| Formula | Space group | Case | Method | Remark | Result | expt. |
|---|---|---|---|---|---|---|
| orthorhombic AuCsO | Cmcm | - | DFT (r2SCAN) | - | volume 31 Å³ per atom | AuCsO (I4/mmm): volume = 26.54 Å³/atom (diffraction) |
| trigonal Ru2Ni4CoSi4 | P3m1 | - | DFT-PBEsol | - | formation energy -0.4 eV per atom | - |
| trigonal In2NbZr3C2 | P3m1 | - | PBEsol+DMFT | - | largest lasting moment of a d shell in the paramagnet 0.105 μB; largest instantaneous moment of a d shell 1.708 μB; mass enhancement of the quasiparticles 1.044 | - |
| hexagonal TiZrGe | P-62m | at 5 GPa | DFT (r2SCAN) | - | lattice constant a 7.234 Å; lattice constant c 3.575 Å; density 6.510 g/cm³; mean distance to the nearest neighbour 2.712 Å; shortest distance from Zr to its first shell of neighbours 2.627 Å; longest distance from Zr to its first shell of neighbours 2.688 Å | - |
| CaCoIn | Pnma | on the lattice of CaRhIn | r2SCAN+rVV10 | - | calculated band gap 0.0 eV | - |
| tetragonal Pt3Nb | I4/mmm | +1.2% biaxial strain in the (001) plane | DFT (LDA) | doubtful: the average over energy may be far from the value at the Fermi level itself, and can even change the other way | density of states within about 0.2 eV of the Fermi level 0.516 states/eV per atom | - |
| rhombohedral InTiSc2O6 | R3 | at 6 GPa | DFT (r2SCAN) | - | change in volume -2.987 % | - |
| U3O8 | P-62m | - | PBEsol+U+SOC | doubtful: it includes the strain energy of another functional's geometry | energy relative to the Cmmm structure 47.33 meV/atom | - |
| monoclinic RuMnSi | Cm | - | DFT (r2SCAN) | doubtful | volume 12 Å³ per atom | - |
| orthorhombic antimony pentoxide (Sb2O5) | Pbam | - | WC | doubtful: it includes the strain energy of another functional's geometry | energy relative to the C2/c structure 70.34 meV/atom | - |
| fluorite-type magnesium fluoride | - | - | GAM | - | volume 10 Å³ per atom | MgF2 (P42/mnm): volume = 10.88 Å³/atom (diffraction) |
| tetragonal yttrium oxybromide (YOBr) | P4/nmm | - | HSE06+D3 | - | density 4.929 g/cm³; mean distance to the nearest neighbour 2.531 Å; lattice constant a 3.818 Å; lattice constant c 8.540 Å; mean distance from the Y site to its 4 nearest neighbours 2.214 Å | a = 3.838, c = 8.241 Å |
| trigonal MgNaAsI6 | P312 | - | DFT-PBEsol | - | volume 36 Å³ per atom | - |
| LiHfPtGa | F-43m | - | DFT-PBEsol | - | hole mass (harmonic mean over directions) 0.630 m_e; shear modulus (Hill average) 73.73 GPa; Young's modulus (Hill average) 190.1 GPa; elastic constant C11 202.8 GPa; elastic constant C12 124.0 GPa | - |
| trigonal ZnAuLaAs2 | P3m1 | - | PET-OMat-S (machine-learned potential) | - | elastic constant C11 121.2 GPa; elastic constant C12 42.12 GPa; elastic constant C13 26.36 GPa; elastic constant C33 91.09 GPa; elastic constant C44 -4.73 GPa | - |
| TlRhSe2 | R-3m | on the lattice of KRhSe2 | DFT (LDA) | - | calculated band gap 0.0 eV | - |